DFT results

Compound & Symmetry & Case & observed & Method & Remark & Result \\
\hline
monoclinic Se$_{8}$O$_{15}$ & C2 & - & - & DFT (r2SCAN) & - & magnetic moment per atom 0.00 μB per atom \\
trigonal GaAl$_{2}$Se$_{3}$ & P$\bar{3}$ & - & - & r2SCAN+D4 & - & ΔE$_{f}$ -0.78 eV atom⁻¹ \\
(001) tetragonal Co$_{3}$RuPd$_{2}$ surface & P4mm & - & - & DFT (r2SCAN) & on the first side of (001), next to Pd & E$_{a}$(H$_{2}$O* dissociation, r2SCAN) 1.00 eV; r2SCAN H$_{2}$O(g) dissociative chemisorption barrier 0.65 eV; r2SCAN dissociative adsorption energy of H$_{2}$O (adjacent fragments) 0.03 eV; DFT-r2SCAN transition-state energy for bond cleavage in H$_{2}$O 0.65 eV \\
monoclinic CdSiTe$_{3}$ & C2/m & - & - & G0W0 with spin-orbit coupling & - & calculated electronic band gap 0.96 eV \\
Ti14Ge3N12 & P-6m2 & - & - & DFT (r2SCAN) & - & ρ 5.67 g cm⁻³; decomposition energy ΔE$_{d}$ (compound minus competing phases) 24 meV per atom; cohesive energy (E$_{coh}$) 6.32 eV atom⁻¹; N(E$_{F}$) 0.40 per eV per atom \\
trigonal Sr$_{2}$BeZn$_{3}$P$_{4}$ & P$\bar{3}$m1 & - & - & DFT (r2SCAN) & - & ρ 4.24 g cm⁻³; decomposition energy ΔE$_{d}$ (compound minus competing phases) 25 meV per atom; cohesive energy (E$_{coh}$) 3.35 eV atom⁻¹ \\
Zr4N2H & C2/m & (100) surface & - & DFT (r2SCAN) & - & surface energy 1.99 J m-2 \\
SrGa2Si2O8 & C2/c & - & volume 13.97 Å³/atom (diffraction) & DFT (r2SCAN) & - & average volume per atom 14.1 Å³/atom \\
orthorhombic Ni$_{10}$Ge$_{2}$BTe$_{3}$ & Amm2 & - & - & DFT (r2SCAN) & - & average volume per atom 16.2 Å³/atom \\
BaLaScZrO6 & R3 & - & - & hybrid DFT (HSE06) & - & calculated minimum direct energy gap 5.69 eV; calculated band gap including spin-orbit coupling 5.65 eV; ρ 5.99 g cm⁻³; decomposition energy ΔE$_{d}$ (compound minus competing phases) 40 meV per atom \\
monoclinic ordered Sb$_{2}$Se$_{1.5}$S$_{1.5}$ & P2$_{1}$/m & H$_{i}$ & - & r2SCAN+rVV10, against HSE06's band edges & - & deepest defect level measured from the nearest band edge 0.43 eV; position of the defect's donor level below E$_{CBM}$ 0.43 eV; acceptor transition level relative to the valence band maximum 1.10 eV; E$_{f}$(H_i⁺, E$_{F}$ = E$_{VBM}$) 0.02 eV \\
rhombohedral Pt$_{3}$Cu$_{4}$ & R$\bar{3}$m & - & - & DFT (r2SCAN) & - & bulk modulus K 209 GPa \\
NaH & Pm-3m & - & NaH (Fm-3m): volume 14.53 Å³/atom (diffraction) & r2SCAN+rVV10 & - & average volume per atom 12.3 Å³/atom \\
monoclinic Zr$_{6}$GeTa$_{2}$O$_{18}$ & P2$_{1}$ & - & - & hybrid DFT (HSE06) & - & calculated electronic band gap 3.83 eV \\
tetragonal ordered Sn$_{0.25}$Ge$_{0.5}$Si$_{0.25}$ & I$\bar{4}$2d & Al$_{Si}$ & - & the study of a defect (r2SCAN, against HSE06's band edges) & - & defect formation energy (DFE) with E$_{F}$ at the center of the band gap, under defect-favoring growth conditions -0.18 eV \\
trigonal Ga$_{4}$Al$_{5}$Sb$_{9}$ & P3m1 & - & - & r2SCAN+rVV10 & - & modulus of rigidity (G) 33 GPa; Young's modulus (Y) 83 GPa \\
tetragonal ordered GeSe$_{1.5}$S$_{0.5}$ & P4$_{2}$/nmc & - & - & r2SCAN+rVV10 & - & average volume per atom 25.2 Å³/atom \\
rhombohedral RbAc$_{6}$P$_{5}$Te$_{2}$ & R$\bar{3}$m & - & - & DFT (r2SCAN) & - & ΔE$_{f}$ -1.73 eV atom⁻¹ \\
(001) orthorhombic CoSnTe surface & Pbca & - & - & the study of adsorption in HSE06 (starting from r2SCAN's structures) & at this coverage & HSE06 adsorption energy of COOH -3.83 eV \\
orthorhombic Cs$_{2}$CuInBi$_{2}$ & Ibam & - & - & DFT (PBEsol) & - & calculated electronic band gap 0.00 eV \\
hexagonal Ta$_{36}$InSi$_{17}$C$_{18}$ & P$\bar{6}$m2 & - & - & DFT (r2SCAN) & - & ρ 12.22 g cm⁻³ \\
tetragonal ZnRuN$_{2}$ & I$\bar{4}$2d & - & - & DFT (r2SCAN) & - & ρ 6.81 g cm⁻³; decomposition energy ΔE$_{d}$ (compound minus competing phases) 261 meV per atom; cohesive energy (E$_{coh}$) 4.14 eV atom⁻¹; N(E$_{F}$) 0.25 per eV per atom \\
tetragonal Zn$_{4}$GaSbSe$_{8}$ & P$\bar{4}$ & Ag$_{i}$ & - & r2SCAN+rVV10 & may include the filling of a band & single-atom silver binding energy in the host -0.18 eV \\
Li2CoSiO4 & Pmn21 & - & - & r2SCAN+U & - & magnetic moment per atom 0.00 μB per atom \\